First-principles data

With PBEsol, we obtain for a sheet of Ge2SeTe (+3% uniaxial strain along a shortest lattice vector, other dimensions held) a mean electron mass of 0.10 m_e.
With TM, we obtain for orthorhombic Rh₂PbAs (space group Pmc2₁) (in the Rh₂GeAs lattice) a density of states within about 0.2 eV of the Fermi level of 0.229 states/eV per atom.
Calculations on monoclinic YScAlIn₃Te₆ (space group C2) (C2-ordered, unlike-pair fraction 53%) with r²SCAN yield a volume of 31 Å³/atom.
With PBEsol, we obtain for orthorhombic MnAu₂In (space group Pmmm) a density of states within about 0.4 eV of the Fermi level of 0.512 states/eV per atom, a highest zone-centre vibration of the computed cell of 174.2 cm⁻¹ and a largest spin moment on one atom of 3.893 μB.
With SG4, we obtain for tetragonal Sc₄Pt₃Zn (space group P4/mmm) (biaxially strained by +1.6% in the (001) plane, cell otherwise fixed) a calculated band gap of 0.0 eV.
Calculations on triclinic C₃H₃N₃S₃ (space group P1̄) (at 2 GPa) with LDA yield a calculated smallest direct gap of 1.750 eV.
Calculations on cubic V₁₂Ga₂SiGe (space group Fm3̄) with PET-OMat-S (machine-learned potential) yield an energy of formation of -0.3 eV/atom.
With rVV10, we obtain for tetragonal CS₂ (space group P4₂/mnm) (under biaxial strain of +2.25% in the (001) plane) a lowest optical phonon at the zone centre (negative if imaginary) of 52.55 cm⁻¹.
Calculations on monoclinic Sr₂Ir₂Al₇Cd (space group P2/m) with HSE06 yield a volume of 20 Å³/atom.
With r²SCAN, we obtain for tetragonal Cd₄SSe₂Te (space group P4/mmm) a volume of 24 Å³/atom.
Calculations on La5As4Bi (space group I4/mmm) (-3% uniaxial strain along [110], other dimensions held) with r²SCAN yield a density of states within about 0.2 eV of the Fermi level of 0.058 states/eV per atom, an energy relative to the unstrained cell of 14.73 meV/atom and a uniaxial stress, positive in tension of -5.354 GPa.
Calculations on hexagonal ordered Mg₀.₈₇₅Zn₀.₁₂₅ (space group P6̄m2) (-0.5% [11̄00] uniaxial strain) with PBEsol yield an energy relative to the unstrained cell of 0.145 meV/atom and a uniaxial stress, positive in tension of -0.346 GPa.
With HSE06, we obtain for orthorhombic Ba₃Sn₂O₇ (space group Cmmm) (under biaxial strain of -1.6% in the (100) plane) a calculated smallest direct gap of 3.717 eV.
In the lab, WSe2 (monolayer, P63/mmc) shows a hole mass of 0.45 m_e (monolayer, temperature dependence of Shubnikov-de Haas oscillation amplitude). With r²SCAN, we obtain for WSe2 (space group P-6m2) (+3.6% shear strain between [11-20] and [1-100]) a hole mass (harmonic mean over directions) of 0.935 m_e.
Calculations on monoclinic Ca₂Ir₂Al₇Cd (space group P2/m) with r²SCAN yield a volume of 19 Å³/atom.
Calculations on hexagonal La₃CuHfS₇ (space group P6₃) with r²SCAN (remark: doubtful: it relaxed to a cell whose proportions differ from the given one's by over 8%) yield a mean electron mass of 0.83 m_e.
Calculations on orthorhombic Pd₄Cu₃Ga (space group Fmmm) with r²SCAN yield a density of states within about 0.4 eV of the Fermi level of 0.241 states/eV per atom.
With r2SCAN+D3(BJ), we obtain for P2SSe2 (space group C2/m) (at 0.5 GPa) a hole mass (harmonic mean over directions) of 0.276 m_e.
With PET-OMat-S (machine-learned potential), we obtain for IrCuNi2Al4 (space group R-3m) an energy of formation of -0.6 eV/atom.
Calculations on orthorhombic NbIr₂Co (space group Cmcm) with RPA@r2SCAN yield an energy of formation of -0.5 eV/atom.
With GW (G₀W₀@r2SCAN), we obtain for orthorhombic Al₄Se₄TeS (space group Pmm2) (under biaxial strain of +3% in the (100) plane) a calculated smallest direct gap of 3.825 eV.
With r²SCAN, we obtain for rhombohedral MoSn₂S₃Se₃ (space group R3) a density of states within about 0.2 eV of the Fermi level of 0.279 states/eV per atom.
Calculations on tetragonal Ag₃In₂Sn₂ (space group I4mm) (under biaxial strain of +1% in the (001) plane) with LDA yield a density of states within about 0.2 eV of the Fermi level of 0.321 states/eV per atom.
Calculations on CoNi2InSb (space group P-6m2) (+1.5% uniaxial strain along [1-100]) with r²SCAN yield a density of states within about 0.2 eV of the Fermi level of 0.855 states/eV per atom, an energy relative to the unstrained cell of 1.272 meV/atom and a uniaxial stress, positive in tension of 1.888 GPa.
Calculations on tetragonal Sr₃Sc₂O₇ (space group I4/mmm) (under biaxial strain of -0.75% in the (001) plane) with r²SCAN yield a density of states within about 0.4 eV of the Fermi level of 0.910 states/eV per atom, an energy relative to the unstrained cell of 1.421 meV/atom and a mean in-plane stress, positive in tension of -1.885 GPa.
Calculations on orthorhombic WAu₃ (space group Pmmn) (-0.75% [010] uniaxial strain) with PBEsol yield a volume of 17 Å³/atom.
With PBEsol+SOC, we obtain for Rh5Fe (space group P4/mmm) (remark: not the ground state) a net moment of 0.4 μB/atom.
Calculations on Bi4Ti3O12 (space group I4/mmm) with GW (G₀W₀@PBEsol) yield a calculated smallest direct gap of 3.003 eV.
Calculations on tetragonal CdAl₂O₄ (space group P4̄2m) with HSE06 yield a calculated smallest direct gap of 4.161 eV, a shear modulus (Hill average) of 42.89 GPa, a Young's modulus (Hill average) of 114.5 GPa, an elastic constant C11 of 146.3 GPa, an elastic constant C12 of 114.7 GPa and an elastic constant C13 of 82.10 GPa.
With PBEsol, we obtain for monoclinic BaCuBiS₃ (space group P2₁/m) (-0.75% [010] uniaxial strain) an energy relative to the unstrained cell of 0.406 meV/atom and a uniaxial stress, positive in tension of -0.649 GPa.
Calculations on hexagonal Au₂Pb₃ (space group P6₃/mmc) with vdW-DF yield a volume of 30 Å³/atom.
With rSCAN, we obtain for hexagonal Mo₄NiGaC₂ (space group P6̄m2) (in the V₄NiGaC₂ lattice) a density of states within about 0.2 eV of the Fermi level of 0.811 states/eV per atom.